Compound  Symmetry  System  experiment  Functional  Remark  Result
Cu4AuSn  C2  -  -  LDA  -  average DOS within approximately ±0.2 eV of the Fermi level 0.269 states/eV per atom
Au2CoSn  F-43m  -  -  BEEF-vdW  -  average DOS within approximately ±0.2 eV of the Fermi level 0.810 states/eV per atom; ⟨vF⟩ 3.343 10⁵ m/s; spin polarization near EF -62.60 %; max. atomic spin moment ms 1.448 Bohr magnetons
CuAl2-type iron digermanide  -  +0.75% uniaxial strain parallel to [001]  unstrained FeGe2 (I4/mcm): ordered moment = 1 μB (for Fe, 4.2 K, approximate)  PBEsol  -  average DOS within approximately ±0.2 eV of the Fermi level 0.518 states/eV per atom; spin polarization near EF -27.24 %; max. atomic spin moment ms 1.163 Bohr magnetons; energy difference ΔE with respect to the unstrained lattice 0.644 meV/atom; stress along the uniaxial loading direction (positive for tension) 1.951 GPa
FeCo3Pt  P2_1/m  (001) plane strained biaxially by -1.5%  -  PBEsol  -  average DOS within approximately ±0.2 eV of the Fermi level 0.980 states/eV per atom; spin polarization near EF -53.94 %; max. atomic spin moment ms 2.642 Bohr magnetons; energy difference ΔE with respect to the unstrained lattice 5.683 meV/atom; average in-plane stress (tensile positive) -5.217 GPa
Pd2NiSn  P4/mmm  -  -  LDA  doubtful: the average over energy may be far from the value at the Fermi level itself, and can even change the other way  average DOS within approximately ±0.2 eV of the Fermi level 0.462 states/eV per atom
Sr2IrGe  R3m  -  -  HSE06  -  average DOS within approximately ±0.2 eV of the Fermi level 0.595 states/eV per atom; Hill-averaged shear modulus GH 9.77 GPa; Hill Young's modulus EH 26.02 GPa; stiffness matrix element C11 78.43 GPa; stiffness matrix element C12 33.78 GPa; stiffness matrix element C13 5.49 GPa
RuNiCu  Imm2  at 5 GPa  -  LDA  -  average DOS within approximately ±0.2 eV of the Fermi level 1.394 states/eV per atom; ⟨vF⟩ 2.179 10⁵ m/s
MoIr5Si4  P4/mmm  -  -  PBEsol  -  average DOS within approximately ±0.2 eV of the Fermi level 0.445 states/eV per atom
L12 PdCu3  Pm-3m  -  -  HSE06  doubtful: the k-mesh, or the interpolation on it, may be too coarse  average DOS within approximately ±0.2 eV of the Fermi level 0.278 states/eV per atom; ⟨vF⟩ 9.323 10⁵ m/s
Re3Pt  Pm-3m  constrained to the Mn3Pt lattice  -  r2SCAN  -  average DOS within approximately ±0.2 eV of the Fermi level 0.834 states/eV per atom; ⟨vF⟩ 4.880 10⁵ m/s
SrCuSe2  Cmcm  +2.4% biaxial strain in the (001) plane  -  MVS  -  average DOS within approximately ±0.2 eV of the Fermi level 0.142 states/eV per atom
CaAuSb  P6_3mc  (10-10) plane strained biaxially by +1.6%  -  PBEsol  doubtful: the average over energy may be far from the value at the Fermi level itself, and can even change the other way  average DOS within approximately ±0.2 eV of the Fermi level 0.056 states/eV per atom
CrV2WN4  P-6m2  +3% uniaxial strain parallel to [0001]  -  PBEsol  -  average DOS within approximately ±0.2 eV of the Fermi level 0.541 states/eV per atom; energy difference ΔE with respect to the unstrained lattice 18.66 meV/atom; stress along the uniaxial loading direction (positive for tension) 23.09 GPa
Pd3Si4  C2/m  -  -  r2SCAN  -  average DOS within approximately ±0.2 eV of the Fermi level 0.306 states/eV per atom
BaSr2Ca3  P4/mmm  -  -  r2SCAN  -  average DOS within approximately ±0.2 eV of the Fermi level 1.424 states/eV per atom
D0a MoNi3  -  -  -  HSE06  -  average DOS within approximately ±0.2 eV of the Fermi level 0.463 states/eV per atom; Hill-averaged shear modulus GH 102.2 GPa; Hill Young's modulus EH 270.5 GPa; νH 0.324; longitudinal acoustic velocity (polycrystalline average) 6.300 km s⁻¹; S-wave velocity of the polycrystalline material 3.215 km s⁻¹
IrRu4Ag  P3m1  -  -  r2SCAN  -  average DOS within approximately ±0.2 eV of the Fermi level 0.851 states/eV per atom; Hill-averaged shear modulus GH 119.2 GPa; Hill Young's modulus EH 311.1 GPa; stiffness matrix element C11 531.6 GPa; stiffness matrix element C12 175.9 GPa; stiffness matrix element C13 142.6 GPa
ω-titanium  -  -  shear modulus = 60 GPa (polycrystal, resonant ultrasound), Young's modulus = 152 GPa (polycrystal, resonant ultrasound), C11 = 178.9 GPa (300 K, measured polycrystal stiffness), C12 = 90.2 GPa (300 K, measured polycrystal stiffness)  PBEsol  -  average DOS within approximately ±0.2 eV of the Fermi level 0.997 states/eV per atom; ⟨vF⟩ 2.281 10⁵ m/s; Hill-averaged shear modulus GH 64.36 GPa; Hill Young's modulus EH 164.2 GPa; stiffness matrix element C11 208.6 GPa; stiffness matrix element C12 90.25 GPa
manganese tetraboride  Immm  (100) plane strained biaxially by -2.4%  -  v2-sregTM  -  average DOS within approximately ±0.2 eV of the Fermi level 0.115 states/eV per atom; spin polarization near EF -27.13 %; max. atomic spin moment ms 0.612 Bohr magnetons
indium monobismuthide  P-6m2  +1% uniaxial strain parallel to [0001]  -  WC  doubtful: the k-mesh, or the interpolation on it, may be too coarse  average DOS within approximately ±0.2 eV of the Fermi level 0.540 states/eV per atom
Ti2Cr  I4/mmm  (001) plane strained biaxially by -3%  -  LDA  -  average DOS within approximately ±0.2 eV of the Fermi level 1.706 states/eV per atom; ⟨vF⟩ 2.479 10⁵ m/s; energy difference ΔE with respect to the unstrained lattice 22.84 meV/atom; average in-plane stress (tensile positive) -8.053 GPa
Ru3Pt  Imm2  -  -  HSE03  -  average DOS within approximately ±0.2 eV of the Fermi level 0.850 states/eV per atom; ⟨vF⟩ 4.737 10⁵ m/s
V2Rh3  Immm  -  -  PBEsol  -  average DOS within approximately ±0.2 eV of the Fermi level 1.085 states/eV per atom
VMn2Si  P4/mmm  -  -  LDA  -  average DOS within approximately ±0.2 eV of the Fermi level 0.939 states/eV per atom; ⟨vF⟩ 2.376 10⁵ m/s; spin polarization near EF -20.30 %; max. atomic spin moment ms 0.280 Bohr magnetons